DFT results

Calculations on tetragonal GaFe8N4 [I4/m, tetragonal] with DFT (r2SCAN) yield a volume per atom of 9.8 Å^3/atom.
With DFT (PBEsol), we obtain for tetragonal SnZn4Cu5 [P4/mmm, tetragonal] a volume per atom of 13.4 Å^3/atom.
Calculations on Rb2KCu3Bi2 [R-3m] with DFT (PBEsol) yield a volume per atom of 30.4 Å^3/atom.
With DFT (r2SCAN), we obtain for Ti2Si2O7 [C2/m] (+2.25% uniaxial strain along [010]) (remark: doubtful: it relaxed to a cell whose proportions differ from the given one's by over 8%) a volume per atom of 11.1 Å^3/atom.
With DFT (r2SCAN), we obtain for monoclinic Mo3Si5Ge [C2, monoclinic] a volume per atom of 13.6 Å^3/atom.
Calculations on TiVAs [P-62m] with DFT (r2SCAN) yield a volume per atom of 15.1 Å^3/atom.
Calculations on InAl4As4Sb [R3m] (+1% biaxial strain in the (0001) plane) with DFT (PBEsol) yield a volume per atom of 25.5 Å^3/atom.
Calculations on tetragonal CoMn4Hf5 [P4/mmm, tetragonal] with MACE-MPA-0 (machine-learned potential) yield a volume per atom of 15.8 Å^3/atom.
Calculations on Ag3Te6BrCl2 [P1] (at 6 GPa) with DFT (PBEsol) yield a volume per atom of 24.0 Å^3/atom.
Calculations on monoclinic ordered La4AlSbSe0.5S1.5 [C2/m, monoclinic] with DFT (r2SCAN) yield a volume per atom of 30.3 Å^3/atom.
Calculations on trigonal HgSiSe [P3m1, trigonal] (P = 2 GPa) with WC yield a volume per atom of 20.6 Å^3/atom.
With PET-MAD-S 1.6 (machine-learned potential), we obtain for tetragonal Zn3Se2Te [I-4m2, tetragonal] (under uniaxial strain of +2% in the [100] direction) a volume per atom of 24.8 Å^3/atom.
Calculations on cubic GaNiPtLi [F-43m, cubic] with DFT (PBEsol) yield a volume per atom of 12.5 Å^3/atom.
Calculations on monoclinic SnCd3Ag2 [C2/m, monoclinic] with rSCAN yield a volume per atom of 20.7 Å^3/atom.
Calculations on rhombohedral ZrAl2BaO6 [R32, rhombohedral] with DFT (PBEsol) yield a volume per atom of 10.7 Å^3/atom.
Calculations on Ca3MgC6 [Pm] with hybrid DFT (HSE06) yield a volume per atom of 15.8 Å^3/atom.
With DFT (PBEsol), we obtain for tetragonal TaP [I41md, tetragonal] (under uniaxial strain of +1% in the [001] direction) a volume per atom of 15.5 Å^3/atom.
Calculations on Co2NiPd [P21/m] with PET-OMat-S (machine-learned potential) yield a volume per atom of 12.1 Å^3/atom.
With DFT (PBEsol), we obtain for tetragonal Cu3SbTe4 [I-42m, tetragonal] (biaxial ε∥ = +1%, (001) plane) a volume per atom of 27.3 Å^3/atom.
Calculations on orthorhombic Hg2CdS2Se [Cmc21, orthorhombic] (P = 1.5 GPa) with PET-MAD-S 1.6 (machine-learned potential) yield a volume per atom of 26.3 Å^3/atom.
With DFT (r2SCAN), we obtain for tetragonal Cu4Au3Si [P4/mmm, tetragonal] (P = 9 GPa) a volume per atom of 13.4 Å^3/atom.
Calculations on rhombohedral Zn5CdS6 [R3, rhombohedral] (under uniaxial strain of +4.5% in the [11-20] direction) with PET-OMat-S+D3(BJ) (machine-learned potential) yield a volume per atom of 20.7 Å^3/atom.
With PET-OMat-S (machine-learned potential), we obtain for orthorhombic FeCr2 [Fmmm, orthorhombic] a volume per atom of 11.4 Å^3/atom.
With hybrid DFT (HSE06), we obtain for monoclinic Sn8Au2Pd3Cu [Pm, monoclinic] a volume per atom of 21.8 Å^3/atom.
Calculations on CsNaBi3 [Fmmm] with PET-OMAD-S (machine-learned potential) yield a volume per atom of 41.3 Å^3/atom.
Calculations on tetragonal WRb4O5 [I4, tetragonal] with DFT (PBEsol) yield a volume per atom of 19.9 Å^3/atom.
With PET-OMat-S (machine-learned potential), we obtain for orthorhombic VO2 [Pbcn, orthorhombic] a volume per atom of 10.2 Å^3/atom. Experimentally, VO2 (P21/c) has a volume of 9.79 Å³/atom (diffraction).
With MACE-MPA-0 (machine-learned potential), we obtain for Ni3Sn [P63/mmc] (+2% uniaxial strain along [0001]) a volume per atom of 13.0 Å^3/atom. Experiment gives unstrained Ni3Sn (P63/mmc) a volume of 12.89 Å³/atom (diffraction).
With DFT (PBEsol), we obtain for rhombohedral PbPd2Lu2Li2Si [R3m, rhombohedral] a volume per atom of 17.0 Å^3/atom.
Calculations on SrCaTi4O10 [P1] (-1% biaxial strain in the (100) plane) with DFT (r2SCAN) yield a volume per atom of 12.8 Å^3/atom.
Calculations on zeta′-SnAu5 (biaxial ε∥ = -3%, (0001) plane) with hybrid DFT (HSE06) yield a volume per atom of 17.9 Å^3/atom. Measurements on unstrained SnAu5 (R32) find a volume of 17.88 Å³/atom (diffraction).
Calculations on orthorhombic Mo3TaS8 [Imm2, orthorhombic] (P = 3 GPa) with rev-vdW-DF2 yield a volume per atom of 17.0 Å^3/atom.